{"compound": "(1 0 0)-oriented Pb₂SeTe surface", "space_group": "No. 31", "system": "6.8 Å film", "method": "hybrid DFT (HSE06)", "calculated minimum direct band gap [eV]": 1.376, "experimental value": "bulk PbSe0.5Te0.5 (alloy, Fm-3m): band gap 0.3 eV (300 K, optical gap)"}
{"compound": "CsCuSe", "space_group": "Cmcm", "system": "(100) surface, 10.9 Å film", "method": "DFT (r2SCAN)", "ionisation energy [eV]": 2.11}
{"compound": "(0 1 0)-oriented InAl₄PAs₄ surface", "space_group": "No. 8", "system": "6.1 Å film", "method": "hybrid DFT (HSE06)", "mean nearest-neighbor separation [Å]": 2.420, "vertical distance between the film's topmost and bottommost nuclei [Å]": 4.724, "minimum interatomic distance [Å]": 2.318}
{"compound": "TeSe₂", "system": "sheet", "method": "N12", "electron affinity (EA) [eV]": 3.51}
{"compound": "Ir₂SbAsS₂", "space_group": "No. 4", "method": "rSCAN", "remark": "doubtful: it includes the strain energy of another functional's geometry", "formation enthalpy [eV per atom]": -0.61}
{"compound": "Cu3Au-type TiPt₃", "system": "Sn at the Pt position (Sn_Pt), 1 in 24", "method": "DFT (r2SCAN)", "energy of substitution [eV]": 2.12}
{"compound": "SnGeSe2Te2", "space_group": "P1", "method": "DFT (PBEsol)", "electron band mass [m₀]": 0.29}
{"compound": "Ta₂NbWC₄", "space_group": "No. 99", "method": "PBEsol+DMFT", "largest screened d-shell local moment in the paramagnetic phase [μB]": 0.056, "maximum instantaneous local moment of a d shell [μB]": 1.651, "mass enhancement m*/m": 1.014}
{"compound": "(112̄0)-oriented KRhSe₂ surface", "space_group": "No. 160", "system": "3.8 Å film", "method": "DFT (r2SCAN)", "mean nearest-neighbor separation [Å]": 2.656, "vertical distance between the film's topmost and bottommost nuclei [Å]": 2.569, "minimum interatomic distance [Å]": 2.414}
{"compound": "(1 1 0)-oriented half-Heusler NiMnSb surface", "space_group": "No. 216", "system": "10.3 Å film", "method": "DFT (LDA)", "work function [eV]": 4.46}
{"compound": "CaFeOSe", "space_group": "No. 4", "system": "neutral vacancy on the Se sublattice (V_Se), 32-atom cell", "method": "AM05", "net spin magnetisation per cell [μB]": 0.000, "maximum atom-resolved spin moment [μB]": 3.218}
{"compound": "wolframite-type GaTaO₄", "space_group": "No. 13", "system": "Se at the Ga position (Se_Ga), 1 in 4", "method": "BEEF-vdW", "remark": "doubtful: differences from other cells or methods may come from unequal k-meshes, smearings or other settings", "maximum atom-resolved spin moment [μB]": 0.464}